Calculated properties

rSCAN run on Nb3Ga2 (P4/mbm) finished: volume = 17 Å³ per atom [expt.: volume = 16.77 Å³/atom (diffraction)]
SevenNet-l3i5 (machine-learned potential) run on YScIn2N4 (C2/m) finished: volume = 13 Å³ per atom
DFT-PBE run on antifluorite Li2Te finished: volume = 23 Å³ per atom [expt.: volume = 22.93 Å³/atom (diffraction)]
PET-OMat-S+D3(BJ) (machine-learned potential) run on AlN (P6_3/mmc), atoms initially in the NiAs-type arrangement finished: volume = 8 Å³ per atom [expt.: AlN (P63mc): volume = 10.43 Å³/atom (diffraction)]
PET-OMat-S (machine-learned potential) run on MoW3GeSi7 (Pm), -3% (010) biaxial strain finished: volume = 13 Å³ per atom
DFT-PBE run on Ir3TiO8 (Cmmm), uniaxial strain ε = +1% along [001] finished: volume = 11 Å³ per atom
PET-OMat-S (machine-learned potential) run on Be3MgS2Se2 (R3m) finished: volume = 18 Å³ per atom
MACE-MPA-0 (machine-learned potential) run on Ni3CoSi8 (C2/m), +1.5% (010) biaxial strain finished: volume = 13 Å³ per atom
LAK run on bcc Ta finished: volume = 19 Å³ per atom [expt.: volume = 18.01 Å³/atom (diffraction)]
rVV10 run on BiSn2Br (Amm2), at a pressure of 1.5 GPa finished: volume = 31 Å³ per atom
DFT-PBE run on rock-salt ErSb (Fm-3m), -2% biaxial strain in the (111) plane finished: volume = 30 Å³ per atom [expt.: unstrained ErSb (Fm-3m): volume = 28.46 Å³/atom (diffraction)]
DFT-PBEsol run on Cu2CdO3 (P3m1), -1.6% (0001) biaxial strain finished: volume = 12 Å³ per atom
DFT-PBEsol run on WVC2 (P-6m2) finished: volume = 11 Å³ per atom
DFT-r2SCAN run on ilmenite NbNaO3 finished: volume = 13 Å³ per atom [expt.: volume = 12.83 Å³/atom (diffraction)]
DFT-PBE run on NiPdPtFe3 (Amm2) finished: volume = 13 Å³ per atom
PBE+D3(BJ) run on Rb5PI2 (P4/mmm), at a pressure of 0.5 GPa finished: volume = 52 Å³ per atom
DFT-PBEsol run on Ta3Zr2 (R-3m) finished: volume = 19 Å³ per atom
MACE-MPA-0 (machine-learned potential) run on Cd2SeTe (P3m1), at a pressure of 8 GPa finished: volume = 29 Å³ per atom
PBE+U run on VMn4CdO8 (C2) finished: volume = 12 Å³ per atom
DFT-PBE run on In4PAs3 (Cmm2), +1.2% (100) biaxial strain finished: volume = 29 Å³ per atom
WC run on half-Heusler ZrCoSb (F-43m) finished: volume = 18 Å³ per atom
PBE+D3 run on CeSrO3 (P3m1), +2.4% (0001) biaxial strain finished: volume = 16 Å³ per atom
DFT-PBEsol run on AlGa7Sb8 (Pmm2), -2.4% (001) biaxial strain finished: volume = 28 Å³ per atom
GFN1-xTB (tight binding) run on AlGaIn2N4 (P3m1), uniaxial strain ε = -2.4% along [0001] finished: volume = 15 Å³ per atom